Computed values

MnFeBiSrO6 (R3) (-4.5% [0001] uniaxial strain) was studied in PET-OMat-S (machine-learned potential), where its mean atomic volume equals 11.8 Å3/atom. alpha-tellurium dioxide was studied in SevenNet-0 (machine-learned potential), where its mean atomic volume equals 15.8 Å3/atom. Experiment gives it a volume of 14.70 Å³/atom (diffraction). Within PBEsol, B20 BeAu is found to have a mean atomic volume of 12.8 Å3/atom. In the lab, it shows a volume of 12.71 Å³/atom (diffraction). Within vdW-DF-C09, AuBiS2 (Amm2) is found to have a mean atomic volume of 21.6 Å3/atom. Within PBE, the Pt-Pd-Mn compound PtPdMn4 (R-3m) (remark: not the ground state) is found to have a mean atomic volume of 17.0 Å3/atom. Within MACE-MPA-0 (machine-learned potential), lead zirconium tin oxide (Pb2ZrSnO6) (I4mm) is found to have a mean atomic volume of 14.7 Å3/atom. Within optB88-vdW, B2 WMo (Pm-3m) is found to have a mean atomic volume of 16.0 Å3/atom. Within PBE+D3(BJ), ReMoS2Se2 (P3m1) (pressure: 3 GPa) is found to have a mean atomic volume of 17.2 Å3/atom. vacancy-ordered double perovskite cesium hafnium iodide (+2% (110) biaxial strain) was studied in PET-OMAD-S (machine-learned potential), where its mean atomic volume equals 43.6 Å3/atom. In the lab, unstrained Cs2HfI6 (Fm-3m) shows a volume of 43.46 Å³/atom (diffraction). platinum monogermanide (I-4m2) was studied in PBEsol+SOC, where its mean atomic volume equals 16.7 Å3/atom. Experiment gives PtGe (Pnma) a volume of 16.14 Å³/atom (diffraction). Within LDA, Y6GaC2Pb (P4/mmm) is found to have a mean atomic volume of 21.9 Å3/atom. Within LDA, γ-silver iodide is found to have a mean atomic volume of 32.2 Å3/atom. Experimentally, it has a volume of 34.31 Å³/atom (diffraction). scandium gallium nitride (ScGaN2) (R-3m) was studied in PBE, where its mean atomic volume equals 10.7 Å3/atom. Within PBE, CuPt-ordered Ga2PAs (+1% [11-20] uniaxial strain) is found to have a mean atomic volume of 22.4 Å3/atom. the Fe-Pt-Ni compound FePtNi2 (Pmmm) (-0.8% (001) biaxial strain) was studied in EAM (force field), where its mean atomic volume equals 11.4 Å3/atom. ZrSi5N8 (Pm) (-2.4% (100) biaxial strain) was studied in CHGNet 0.3.0 (machine-learned potential), where its mean atomic volume equals 11.5 Å3/atom. indium gold oxide (InAu3O2) (Pmma) was studied in MACE-MPA-0 (machine-learned potential) (remark: doubtful: it relaxed to a cell whose proportions differ from the given one's by over 8%), where its mean atomic volume equals 19.1 Å3/atom. the Ni-Cu-Al compound NiCuAl2 (P2/m) was studied in PBE, where its mean atomic volume equals 13.1 Å3/atom. Within MACE-MPA-0 (machine-learned potential), In2AlAsSb2 (P3m1) is found to have a mean atomic volume of 31.6 Å3/atom. rocksalt cadmium oxide was studied in PBEsol, where its mean atomic volume equals 13.0 Å3/atom. As measured, it has a volume of 12.94 Å³/atom (diffraction). Within PBEsol, L12 Pd3Ti (Pm-3m) is found to have a mean atomic volume of 14.4 Å3/atom. Experimentally, Pd3Ti (Pm-3m) has a volume of 13.94 Å³/atom (diffraction). the Ag-Cu-Ni-Sn compound AgCuNiSn (F-43m) (+1% (001) biaxial strain) was studied in PET-MAD-S 1.6 (machine-learned potential), where its mean atomic volume equals 15.0 Å3/atom. Within WC, thiospinel tricobalt tetrasulfide is found to have a mean atomic volume of 13.8 Å3/atom. When Co3S4 (Fd-3m) is measured, the volume is 14.84 Å³/atom (diffraction). In2VCS (P-6m2) was studied in PBEsol, where its mean atomic volume equals 18.6 Å3/atom.